NiPtTe10 (C2/m); DFT-PBEsol; N(E) within ~0.4 eV of EF 0.434 states/eV per atom; Hill-averaged shear modulus GH 23.54 GPa; Young's modulus (Voigt–Reuss–Hill average) 59.91 GPa; maximum zone-centre phonon frequency ω_max of the modelled cell 224.3 cm^-1; excess enthalpy over a mechanical mixture of P2/m PtTe5 and P2/m NiTe5 2.211 meV per atom; ν_VRH 0.273
Zn5STe4 (I-4, tetragonal); r²SCAN+rVV10; hole effective mass mh* harmonically averaged over directions 0.282 m₀
KRb3Ag4Se4 (I4mm), +1.8% shear strain between [001] and [110]; DFT-PBEsol (remark: without LO-TO splitting); highest optical phonon frequency at Γ 145 cm^-1
Ag3ScAs2O8 (C2/m, monoclinic), +1% axial strain in the [010] direction; DFT-PBEsol; volume per atom 13 Å³ per atom
TaHf2N3 (C2/m, monoclinic); r²SCAN+rVV10; N(E) within ~0.4 eV of EF 0.311 states/eV per atom
Lu2Pb2O7 (Fd-3m); DFT-r2SCAN; volume per atom 13 Å³ per atom
AlPt2Mg (I4/mmm, tetragonal); DFT-PBEsol; computed bandgap energy 0.0 eV
Mg5S4Te (I-4m2, tetragonal), (001)-plane biaxial strain: +2%, cell clamped out of plane; DFT-HSE06; computed smallest valence-to-conduction band gap at the same k-point 2.801 eV
FeZnSb (P4/nmm, tetragonal); PET-OMat-S (machine-learned potential); Hill-averaged shear modulus GH 56.10 GPa; Young's modulus (Voigt–Reuss–Hill average) 141.9 GPa; second-order elastic constant C11 188.0 GPa; second-order elastic constant C12 43.40 GPa; second-order elastic constant C13 59.03 GPa; second-order elastic constant C33 207.5 GPa
Al3InAs2Sb2 (R3m, rhombohedral); DFT-r2SCAN; volume per atom 27 Å³ per atom
GaAg2BaS4 (I-42m, tetragonal); DFT-PBEsol; volume per atom 22 Å³ per atom
Ta2CN (P3m1); DFT-PBEsol (remark: without LO-TO splitting); highest optical phonon frequency at Γ 689 cm^-1
SnCdAu2S3Te (Cm, monoclinic); DFT-r2SCAN; ΔHf -0.3 eV/atom
InIrCa2N (P4/mmm, tetragonal); DFT-PBEsol; volume per atom 19 Å³ per atom
La2TaNb3Ir4 (C222); HSEsol+SOC; N(E) within ~0.2 eV of EF 0.528 states/eV per atom
Mg2Sb2SeS3I2 (Cm); r²SCAN+SOC; volume per atom 26 Å³ per atom
RhBr3 (C2/m), at 1 GPa; HSE06+D3; unit-cell edge length a 6.255 Å; unit-cell parameter b 10.85 Å; c 6.296 Å; calculated density 5.607 g/cm³; average distance from each atom to its closest neighbor 2.465 Å; minimum first-shell distance around Rh 2.464 Å; vs observed: RhBr3 (C2/m): a = 6.27, b = 10.85, c = 6.35 Å (cell quoted from ICSD 28245, on the paper's own axes); RhBr3 (monoclinic, C2/m) at ambient pressure: density = 5.56 g/cm³
NaSnBr3 (Cmc21), +0.5% biaxial strain in the (010) plane; rVV10; strain energy per atom 0.125 meV per atom; mean biaxial stress (tension positive) 0.122 GPa
MoCl3 (R-3c); DFT-HSE06; computed bandgap energy 2.5 eV
Bi2SrO6 (P-31m, trigonal); r²SCAN+SOC; volume per atom 16 Å³ per atom; vs observed: volume = 15.77 Å³/atom (diffraction)
In6PAs4Sb (Pmm2); DFT-PBEsol (remark: without LO-TO splitting); highest optical phonon frequency at Γ 292 cm^-1
Cd2MgS3 (P3m1, trigonal), +2.4% isotropic strain within the (0001) plane; DFT-PBEsol; strain component in the direction normal to (0001) -2.099 %
GaIn3P3As (Pm, monoclinic), under 6 GPa pressure; DFT-HSE06; unit-cell edge length a 5.713 Å; unit-cell parameter b 4.017 Å; c 8.077 Å; calculated density 5.213 g/cm³; average distance from each atom to its closest neighbor 2.419 Å; minimum first-shell distance around As 2.403 Å
Al6CuAg (Fm-3m, cubic); DFT-HSE06; volume per atom 16 Å³ per atom
gray arsenic, -3% axial strain in the [11-20] direction; r²SCAN+D3(BJ); calculated density 5.702 g/cm³; average distance from each atom to its closest neighbor 2.487 Å; minimum first-shell distance around As 2.487 Å; vs observed: unstrained As (grey, R-3m): density = 5.727 g/cm³ (298 K)
MgRbN3O6 (R3, rhombohedral); SevenNet-0 (machine-learned potential); volume per atom 14 Å³ per atom
Ga4PSb3 (R3m, rhombohedral); DFT-PBEsol; ΔHf -0.1 eV/atom
TaZrWSi6 (Fmm2); PET-MAD-S 1.6 (machine-learned potential); Hill-averaged shear modulus GH 123.0 GPa; Young's modulus (Voigt–Reuss–Hill average) 290.9 GPa; ν_VRH 0.183; polycrystalline P-wave velocity 6.347 km/s; S-wave velocity of the polycrystalline material 3.953 km/s; θD from the mean sound velocity 530.1 K
CuFeB2 (Imm2, orthorhombic); DFT-r2SCAN; volume per atom 9 Å³ per atom
YLa2Sc (I-4m2, tetragonal); DFT-HSE06; volume per atom 34 Å³ per atom
GaZn2Zr2Ge (P-6m2, hexagonal); DFT-PBEsol; ΔHf -0.5 eV/atom
GaSb3SeTe5 (Pm, monoclinic); r²SCAN+rVV10; volume per atom 31 Å³ per atom